1. SnGeSi3 [R3m]: PET-OMat-S (machine-learned potential) volume 24 Å³/atom
2. TiNbGa2As2 [P4mm]: TPSS density of states within about 0.2 eV of the Fermi level 0.494 states/eV per atom
3. Zr2NbSb [Ama2]: SevenNet-0 (machine-learned potential) (remark: without LO-TO splitting) top optical phonon 217 cm-1
4. In5PAs3Sb [R3m]: GGA-PBEsol shear modulus (Hill average) 24.52 GPa, Young's modulus (Hill average) 63.87 GPa, elastic constant C11 90.62 GPa, elastic constant C12 38.62 GPa, elastic constant C13 31.74 GPa, elastic constant C33 99.67 GPa
5. Ta2O5 [C2/m], at 3 GPa: MS2 volume 13 Å³/atom; vs observed: Ta2O5 (Pmmm) at ambient pressure: volume = 12.73 Å³/atom (diffraction)
6. PRhF6 [R-3]: HSE06 net moment 0.2 μB/atom
7. KYF4 (potassium yttrium tetrafluoride) [P4/mmm]: r²SCAN energy of formation -4.0 eV/atom
8. VTaO4 [I41md]: r2SCAN+rVV10 net moment 0.3 μB/atom
9. AgCuHgSnS4 [I-4]: B3LYP theoretical smallest direct gap 1.043 eV
10. Al5As3Sb2 [Imm2], +2% biaxial strain in the (001) plane: r²SCAN energy relative to the unstrained cell 6.383 meV/atom, mean in-plane stress, positive in tension 1.974 GPa
11. CsRbAl2S4 [C2]: vdW-DF2 energy of formation -1.6 eV/atom
12. Na2SnTeO6 [R3], +2% uniaxial strain along [0001], other dimensions held: r²SCAN static permittivity 8